| Compound | Space group | Functional | Atomic volume [Å³ per atom] | measured |
|---|---|---|---|---|
| orthorhombic Bi$_{3}$Sb | Pnma | r²SCAN+D4 | 34.3 | - |
| orthorhombic Ti$_{2}$TaSi$_{6}$ | Cmcm | r²SCAN | 14.4 | - |
| trigonal KNaThF$_{6}$ | P3 | r²SCAN | 14.5 | KNaThF6 (P-3): volume = 15.10 Å³/atom (diffraction) |
| Th3Pt2Cl2 | P-3m1 | r²SCAN+rVV10 | 27.8 | - |
| HfCo6Be6 | Immm | r²SCAN | 10.6 | - |
| rhombohedral Cs$_{7}$Th$_{6}$ICl$_{30}$ | R-3 | r²SCAN+rVV10 | 29.7 | - |
| orthorhombic lithium manganese phosphate | Cmcm | GGA-PBE | 10.7 | LiMnPO4 (Pnma): volume = 10.81 Å³/atom (diffraction) |
| cubic NaMn$_{3}$Nb$_{4}$O$_{12}$ | Im-3 | PBE+U | 11.9 | - |